Within hybrid DFT (HSE06), InGa3N4 (P63mc) is found to have an average volume per atom of 12.3 Å^3/atom.
Ag2ZnGa (Pmm2) was studied in r2SCAN+rVV10, where its average volume per atom equals 15.9 Å^3/atom.
wurtz-stannite AgCd2GaS4 was studied in HSE06+D3, where its average volume per atom equals 22.7 Å^3/atom. Experimentally, AgCd2GaS4 (Pmn21) has a volume of 23.30 Å³/atom (293 K, diffraction).
PdRh3Mo2O12 (Cmm2) was studied in r2SCAN+U, where its average volume per atom equals 10.8 Å^3/atom.
Within r2SCAN+rVV10, Sn20Te9S30Cl20 (P1) is found to have an average volume per atom of 28.3 Å^3/atom.
2H-SiC (P63mc) was studied in hybrid DFT (HSE06), where its average volume per atom equals 10.3 Å^3/atom. In experiments on it, the volume is 10.34 Å³/atom (diffraction).
Li4Pd (C2/m) was studied in DFT (r2SCAN), where its average volume per atom equals 16.4 Å^3/atom.
Li2LuYFe2H12 (P-4m2) was studied in DFT (r2SCAN), where its average volume per atom equals 7.9 Å^3/atom.
Within DFT (r2SCAN), SnBi2Sb2 (P-3m1) is found to have an average volume per atom of 33.0 Å^3/atom.
YTe2S (Cmcm) was studied in r2SCAN+rVV10, where its average volume per atom equals 26.7 Å^3/atom.
Within DFT (r2SCAN), SrBe2Si2O7 (Pmn2_1) is found to have an average volume per atom of 10.7 Å^3/atom.
Nb9AuIn (I4mm) was studied in DFT (r2SCAN), where its average volume per atom equals 18.3 Å^3/atom.
Within DFT (PBEsol), Rb4La2BiSbF16 (P1) is found to have an average volume per atom of 16.5 Å^3/atom.
Within r2SCAN+rVV10, P2S3 (P21/c) is found to have an average volume per atom of 22.6 Å^3/atom.
Within DFT (r2SCAN), Zr6C5N (C2/m) is found to have an average volume per atom of 12.9 Å^3/atom.
Within DFT (r2SCAN), chalcopyrite MgSiN2 (I-42d) is found to have an average volume per atom of 10.5 Å^3/atom.